Simulation summary

Task: estimate the r2SCANh result for scheelite-type CaMoO$_4$ (No. 88).
Answer: ion-clamped dielectric constant 3.59

Q: What does SCAN give for IrGe (No. 62)?
A: The a-axis lattice constant is 5.502 Å, the cell length b is 3.579 Å and the unit cell dimension c is 6.234 Å.
As measured, IrGe (Pnma) has a = 5.6, b = 3.494, c = 6.287 Å (295 K, powder X-ray diffraction, on the paper's own axes).

Task: estimate the optB86b-vdW result for C15 LaPt2 (Fd-3m).
Answer: net magnetization 0.00 μB/atom

Task: estimate the vdW-DF3-opt2 result for orthorhombic La$_4$Ni$_3$O$_{10}$ (No. 64) (remark: in its own antiferromagnetic order).
Answer: net magnetization 0.00 μB/atom

Task: estimate the MS2 result for Pd(IO$_3$)$_2$ (No. 61).
Answer: V/N 15.7 Å³ per atom
Experiment gives it a volume of 14.76 Å³/atom (293 K, diffraction).

Q: What does r2SCANh give for Cr3B4 (Immm)?
A: The V/N is 8.4 Å³ per atom.
In experiments on it, the volume is 8.20 Å³/atom (diffraction).

Q: What does r2SCAN+rVV10 give for β-FeSi$_2$?
A: The ΔE$_f$ is -0.31 eV atom⁻¹.
Measurements on FeSi2 (Cmce) find a formation enthalpy of -19.4 kcal/mol (β-lebeauite, 298 K).

Task: estimate the SCAN result for haydeeite (Cu$_3$Mg(OH)$_6$Cl$_2$).
Answer: V/N 10.7 Å³ per atom
As measured, Cu3Mg(OH)6Cl2 (P-3m1) has a volume of 10.88 Å³/atom (293 K, diffraction).

Task: estimate the DD-RSH-CAM with spin-orbit coupling result for chalcopyrite LiInTe2 (I-42d) (on the r2SCAN+rVV10 structure).
Answer: calculated electronic band gap 2.48 eV
As measured, LiInTe2 (I-42d) has a band gap of 1.46 eV (chalcopyrite).

Task: estimate the B3LYP result for Na$_2$Ga$_2$GeS$_6$ (No. 43) (structure from r2SCAN relaxation).
Answer: calculated electronic band gap 4.11 eV
As measured, it has a band gap of 3.29 eV (orthorhombic).

Q: What does HSEsol give for GdB$_6$ (No. 221)?
A: The calculated electronic band gap is 0.00 eV.

Task: estimate the RPBE result for half-Heusler TiPtSn.
Answer: V/N 20.6 Å³ per atom
Measurements on TiPtSn (F-43m) find a volume of 19.48 Å³/atom (diffraction).

Task: estimate the B3LYP result for chalcopyrite ZnSnP$_2$.
Answer: calculated electronic band gap 1.62 eV
Experiment gives ZnSnP2 (I-42d) a band gap of 1.66 eV (298 K, direct).

Q: What does AM05 give for skutterudite RhSb$_3$?
A: The rigidity modulus μ of the isotropic aggregate is 56.3 GPa, the aggregate Young's modulus is 142 GPa, the Poisson coefficient ν in the isotropic approximation is 0.262, the C$_{11}$ is 192 GPa, the C$_{12}$ is 53.3 GPa and the C$_{13}$ is 53.3 GPa.

Q: What does r2SCAN+rVV10 give for Nb5Ga3 (I4/mcm)?
A: The a-axis lattice constant is 10.291 Å and the unit cell dimension c is 5.040 Å.
Experiment gives it a = 10.32, c = 5.06 Å (W5Si3 type).

Q: What does PBE0 give for α-Ag$_3$VO$_4$?
A: The a-axis lattice constant is 10.645 Å, the cell length b is 5.074 Å, the unit cell dimension c is 10.183 Å and the angle β between lattice vectors a and c is 116.85 degrees.
Measurements on Ag3VO4 (C2/c) find a = 10.188, b = 4.975, c = 10.201 Å (single crystal, 153 K, single-crystal X-ray diffraction, on the paper's own axes).

Task: estimate the revPBE result for CaFe2O4-type SrIn$_2$O$_4$.
Answer: V/N 14.1 Å³ per atom
As measured, it has a volume of 13.10 Å³/atom (diffraction).

Q: What does rVV10 give for α-NiS (P63/mmc)?
A: The spin magnetic moment μ$_S$ on the nickel atom is 0.61 Bohr magnetons.
In the lab, NiS (P63/mmc) shows an ordered moment of 1.66 μB (for Ni, 4.2 K, neutron powder diffraction).

Q: What does PET-OMat (a learned potential that was trained on PBE), at its own relaxed structure and not DFT's give for YGa$_2$ (No. 191)?
A: The ΔE$_f$ is -0.65 eV atom⁻¹.
Experimentally, it has a formation enthalpy of -204 kJ/mol (give or take 0.024, by direct synthesis calorimetry).

Task: estimate the PBE result for distorted inverse spinel LiCuVO$_4$.
Answer: ion-clamped dielectric constant 6.58

Q: What does PBEsol give for double perovskite Ba$_2$YTaO$_6$ (No. 225)?
A: The ΔE$_f$ is -3.26 eV atom⁻¹.

Task: estimate the BLYP result for spinel CdCr2Se4 (Fd-3m).
Answer: ΔE$_f$ -0.59 eV atom⁻¹

Q: What does LAK give for MnAl$_2$O$_4$ spinel?
A: The bulk modulus B$_0$ is 199 GPa.
Experimentally, MnAl2O4 (Fd-3m) has a bulk modulus of 200 GPa (single crystal, Brillouin scattering).

Task: estimate the r2SCAN0 result for ErSi (Cmcm).
Answer: V/N 20.6 Å³ per atom
Experimentally, it has a volume of 20.52 Å³/atom (diffraction).